Simulation summary

crystal; space group; case; experiment; theory; remark; result
PtNiAl2; Pmn21; (100) surface, 4.1 Å film; -; PBE+rVV10L; doubtful: it includes the strain energy of another functional's geometry; E_surf 1.89 J/m^2
PtPdSi2; Pmc21; -; -; PET-MAD-S 1.6 (machine-learned potential); -; mean atomic volume 14.9 A^3/atom
ScZnInO4; R3m; -; -; DFT (PBE); -; mean atomic volume 13.1 A^3/atom
tetragonal SnO; -; atomically thin sheet, 2-layer-thick film; SnO (P4/nmm): optical gap = 4.2 eV (nanostructure, 1 layer, electron energy-loss onset); PBE+D3(BJ); -; calculated energy gap 1.05 eV
Hf2Te3S3; -; Se substituting for Te (site 3 of 3) in a sheet, under +1% of biaxial strain in its plane, 1 in 12; -; r2SCAN meta-GGA; -; work function Φ 4.84 eV
Ta2W2CN3; Cmm2; -; -; DFT-LDA; -; electronic density of states near the Fermi level (within about 0.4 eV) 0.239 states/eV per atom
SnGeSe4; P2/m; atomically thin sheet, 1 ML; -; PBE+D3(BJ); -; "nearest-neighbor distance averaged over all atoms 2.609 Å; vertical distance between the top and bottom atoms 3.149 Å; lattice parameter a 3.708 Å; unit-cell edge length b 6.432 Å"
GeSi2N4; Pm; Sb_Ge (site 2 of 2), site fraction 1/4; -; DFT (PBEsol); -; "unit-cell edge length b 2.980 Å; lattice constant c 8.055 Å; mean distance between the dopant and its 4 nearest neighbours 2.005 Å"
PdTe2(001); Pa-3; 16.9 Å slab; -; r2SCAN meta-GGA; doubtful: the k-mesh, or the interpolation on it, may be too coarse; work function Φ 4.80 eV
GeSiO4(010); Pc; 5.1 Å slab; -; DFT (PBEsol); -; calculated energy gap 4.23 eV
CoNiSi2(001); P21; 4.4 Å slab; -; r2SCAN meta-GGA; -; electronic density of states near the Fermi level (within about 0.2 eV) 0.543 states/eV per atom
Sn2GeSiO8; C2; Al_Sn, site fraction 1/4; -; DFT (PBEsol); -; "cell spin magnetic moment 1 μ_B; max. atomic spin moment m_s 0.165 μ_B"
6H-GeC; P63mc; -; -; optB86b-vdW; -; "calculated largest energy gap near the Fermi level 2.060 eV; calculated highest occupied to lowest unoccupied eigenvalue gap 2.060 eV"
TiMo(100); Cmmm; 14.3 Å slab; -; DFT (PBE); -; E_surf 2.45 J/m^2
Ti2GaAl(110); P4/mmm; 4.0 Å slab; -; DFT (PBE); -; E_surf 1.60 J/m^2
hcp Pb; P63/mmc; (0001) surface, 14.6 Å film; -; DFT-LDA; -; electronic density of states near the Fermi level (within about 0.2 eV) 0.655 states/eV per atom
Co2NiFe; P4/mmm; -; -; DFT (PBE); -; mean atomic volume 11.1 A^3/atom
ZnSiN2; P3m1; -; -; DFT-LDA; -; effective mass of electrons 0.29 m_0
Pt4Te7S; P3m1; -; -; r²SCAN+D3(BJ); -; "electronic density of states near the Fermi level (within about 0.4 eV) 0.356 states/eV per atom; mixing energy relative to PtS2 and PtTe2 in the P-3m1 structure 27.07 meV atom⁻¹"
Ge3Si2C(11-20); P3m1; 7.4 Å slab; -; PBE+D3; doubtful: the gap is so narrow that the bands may be crossed or inverted; calculated smallest direct gap 0.128 eV
zinc blende GaP; F-43m; Si_Ga, Si doping level: 6.25%; -; DFT (PBEsol); -; "lattice parameter a 5.423 Å; mean distance between the dopant and its 4 nearest neighbours 2.277 Å; ΔV_atom/V_atom -0.871 %"
Sc2InAlN4; P2/m; Mn substituting for Sc (site 1 of 2), under -0.5% of biaxial strain in the (001) plane (on the ordered crystal's own axes), 1 in 8; -; DFT-LDA; -; "cell spin magnetic moment 2 μ_B; max. atomic spin moment m_s 1.851 μ_B"
NiCu; -; (100)-oriented film, parent-cubic {111} orientation, thickness of about 8 Å, with replacement of the outermost copper by silver; -; WC; -; electron spin polarization in an energy window around E_F -52.13 %
Sb2Te3; Pnma; atomically thin sheet, 2-layer-thick film; bulk Sb2Te3 (R-3m): band gap = 0.3 eV (300 K); HSE06@PBE; doubtful; calculated energy gap 0.82 eV
Fe2CoAl; P4/mmm; -; -; DFT (PBE); -; "electronic density of states near the Fermi level (within about 0.4 eV) 0.854 states/eV per atom; electron spin polarization in an energy window around E_F -55.98 %; max. atomic spin moment m_s 2.443 μ_B"
LaLuTaNbO8; P2; -; -; WC; doubtful: it includes the strain energy of another functional's geometry; ΔH_f -3.23 eV per atom
perovskite BaZrS3(100); Pnma; 10.6 Å slab; -; PET-OMAD-S (machine-learned potential); -; E_surf 0.59 J/m^2
Ga; Cmce; (010) surface, 15.3 Å film; -; DFT (PBEsol); -; electronic density of states near the Fermi level (within about 0.2 eV) 0.468 states/eV per atom
GaAlSb2; R3m; (11-20) surface, 8.8 Å film; -; PBE+D3(BJ); -; electron affinity 3.97 eV
rock salt SnTe(001); Fm-3m; 9.4 Å slab; bulk SnTe (rock salt, Fm-3m): band gap = 0.18 eV; DFT (PBEsol); -; calculated energy gap 0.19 eV
La2Sc8AlInN12; C2/m; -; -; r2SCAN meta-GGA; -; "mean nearest-neighbour (NN) distance of indium for a coordination number of 2 2.203 Å; mean nearest-neighbour (NN) distance of aluminum for a coordination number of 2 1.964 Å"
Ta4CN; P-3m1; C_N^0, 24 atoms/cell; -; DFT (PBEsol); -; electronic density of states near the Fermi level (within about 0.4 eV) 0.332 states/eV per atom